| Formula | Symmetry | Case | Functional | Remark | Result |
|---|---|---|---|---|---|
| PtFe2 | No. 139 | (102)-oriented surface | r2SCAN meta-GGA | - | surface formation energy 1.94 J/m² |
| Sn8PdSrBa6O24 | No. 25 | - | r²SCANh | - | formation enthalpy -2.27 eV per atom |
| Pt3K2Ge4 | No. 139 | (001)-oriented surface | r²SCAN+rVV10 | - | surface formation energy 0.26 J/m² |
| VCsTeO6 | No. 46 | - | r2SCAN meta-GGA | - | V/N 14.2 Å^3/atom |
| SnSiO4 | No. 9 | - | r2SCAN meta-GGA | - | calculated density 5.66 g/cm^3; atomisation energy per atom 5.45 eV per atom |
| Al4Ca7Ge6 | No. 65 | (010)-oriented surface | r2SCAN meta-GGA | - | surface formation energy 0.53 J/m² |
| Sn7Ge3O20 | No. 65 | - | the study of doping limits (r²SCAN, against HSE06's band edges) | - | n-type doping limit below the conduction band minimum -2.03 eV |
| Mg5YSi | No. 129 | hydrogen interstitial defect (H(i)) | r2SCAN meta-GGA | - | binding energy of a single interstitial H atom 0.46 eV; effective volume of one added hydrogen atom -0.4 Å^3; H-induced change in net cell magnetic moment (one atom added) 0.00 μ_B |
| LaCu16Ga8Al7Te32 | P1 | no spin | HSEsol | - | V/N 27.0 Å^3/atom |
| Ta3HfN6 | No. 11 | - | r2SCAN meta-GGA | - | net magnetic moment μ 0.00 μB per atom |
| Co2GaAl | Fm-3m | - | r2SCAN meta-GGA | - | calculated density 7.75 g/cm^3; E_hull (compound itself excluded from the hull) 2 meV per atom; atomisation energy per atom 4.32 eV per atom; electronic DOS g(E_F) 0.21 per eV per atom |
| YAl3S6 | P4/ncc | - | an estimate of Ce³⁺'s light (r²SCAN+U ΔSCF and a learned potential's force constants, scaled to measurement) | - | estimated Ce³⁺ 5d–4f photoluminescence (PL) energy 3.05 eV |
| RuLaSi | No. 129 | - | r²SCAN+rVV10 | - | calculated density 6.98 g/cm^3; atomisation energy per atom 6.07 eV per atom; electronic DOS g(E_F) 0.73 per eV per atom |
| RuCd8Hg2MgS12 | No. 1 | - | HSE06 hybrid DFT | - | computed bandgap energy 1.45 eV |
| CdMgTe2 | No. 122 | - | HSEsol | - | V/N 33.6 Å^3/atom |
| KNiGe | P4/nmm | - | r²SCAN+rVV10 | - | formation enthalpy -0.16 eV per atom |
| Ta4Se9 | No. 63 | - | r²SCAN+rVV10 | - | net magnetic moment μ 0.00 μB per atom |
| Ba2CaMoO6 | I4/m | - | r²SCAN+rVV10, without spin-orbit coupling, averaged at 300 K, over all directions | - | mean hole effective mass m_h* 2.99 m_0 |
| B3P | Pa-3 | - | r2SCAN meta-GGA | - | V/N 11.9 Å^3/atom |
| DyY3S6 | P21/m | - | r²SCAN+rVV10 | - | elastic shear modulus 43 GPa; E-modulus 111 GPa |
| W2CsO6 | No. 160 | - | r2SCAN meta-GGA | - | net magnetic moment μ 0.06 μB per atom |
| ScLa5 | No. 63 | (031)-oriented surface | r2SCAN meta-GGA | on (031), C next to Sc, H to La and Sc | r2SCAN activation energy for CH4 dissociation from the gas phase 0.59 eV; dissociation barrier of adsorbed CH4 (r2SCAN) 0.70 eV; TS energy for CH4 bond scission calculated with the r2SCAN meta-GGA 0.59 eV |
| Al4Ni3Co | No. 229 | neutral vacancy on the cobalt sublattice (VCo) | r2SCAN meta-GGA | - | change in net spin moment caused by a single vacancy -2.02 μ_B |
| BaCuGeO | P4/nmm | - | r²SCAN+rVV10 | - | formation enthalpy -1.04 eV per atom |